Calculated properties

Formula	Symmetry	Case	experiment	Theory	Remark	Highest optical phonon frequency at Γ [cm-1]
ZrW₂HfSi₄	Pm	-	-	SevenNet-l3i5 (machine-learned potential)	doubtful: it relaxed to a cell whose proportions differ from the given one's by over 8%; without LO-TO splitting	453
MgTiO₃	R3m	-	MgTiO3 (R-3): highest zone-centre phonon 714 cm⁻¹ (powder, 293 K, Raman spectroscopy)	PBEsol+U	without LO-TO splitting	707
GaAlSb₂	R3m	+3.38% shear strain between [1-100] and [11-20]	-	PBEsol	without LO-TO splitting	317
ZrSi5C6	P3m1	-	-	GFN1-xTB (tight binding)	without LO-TO splitting	833
NiCu₂Al	F4̄3m	at 1.5 GPa	-	PET-MAD-S 1.6 (machine-learned potential)	without LO-TO splitting	323
CdZnTe₂	P3m1	-3% biaxial strain in the (0001) plane	-	PET-OMAD-S (machine-learned potential)	without LO-TO splitting	184
InAlSb2	P3m1	-1% uniaxial strain along [11-20]	-	LDA	without LO-TO splitting	313
2H-AgCoO₂	-	+0.75% biaxial strain in the (0001) plane	-	SevenNet-0 (machine-learned potential)	without LO-TO splitting	518
MgTe	Fm-3m	-	MgTe (phase not stated): zone-centre TO phonon 235 cm⁻¹ (300 K, Raman spectroscopy)	PBEsol	without LO-TO splitting	158
Sb₂Te₃	-	2D sheet, -3% biaxial strain in its plane	-	MACE-MPA-0+D3(BJ) (machine-learned potential)	without LO-TO splitting	187
Sc₂AlN₃	C2/m	-	-	PET-OMAD-S (machine-learned potential)	without LO-TO splitting	669
CoPtNi₃Al₃	Pm	-	-	SevenNet-0 (machine-learned potential)	without LO-TO splitting	330
GaIn3N4	P-43m	-	-	PBE	without LO-TO splitting	570
orthorhombic InS	-	+1.5% shear strain between [100] and [001]	unstrained InS (Pnnm): highest zone-centre phonon 317.6 cm⁻¹ (single crystal, 300 K, Raman scattering)	SevenNet-0 (machine-learned potential)	doubtful: it relaxed to a cell whose proportions differ from the given one's by over 8%; without LO-TO splitting	279
antiperovskite Ca3SnO	Pm-3m	-	-	PET-MAD-S 1.6 (machine-learned potential)	without LO-TO splitting	292
NbSiC₂	P6₃mc	-	-	MACE-MPA-0 (machine-learned potential)	without LO-TO splitting	561
ZnSnAs2	P-4m2	on the lattice of ZnSnP2	-	PET-OMat-S (machine-learned potential)	without LO-TO splitting	276
MoRuSi	F4̄3m	-	-	SevenNet-l3i5 (machine-learned potential)	without LO-TO splitting	319
NaCuS	P4/nmm	-	-	r2SCAN	without LO-TO splitting	268
Ni₃Sb	Pm3̄m	-	-	PBEsol	without LO-TO splitting	254
Al3GaN4	Pm-3m	at 9 GPa	-	PBEsol	without LO-TO splitting	708
Li₂NaPb	Fm3̄m	-	-	PBEsol	without LO-TO splitting	277
Sr₄N₂O	I4/mmm	-	-	MACE-MPA-0 (machine-learned potential)	without LO-TO splitting	436
TaScS₂	P6̄m2	-	-	PBE	without LO-TO splitting	407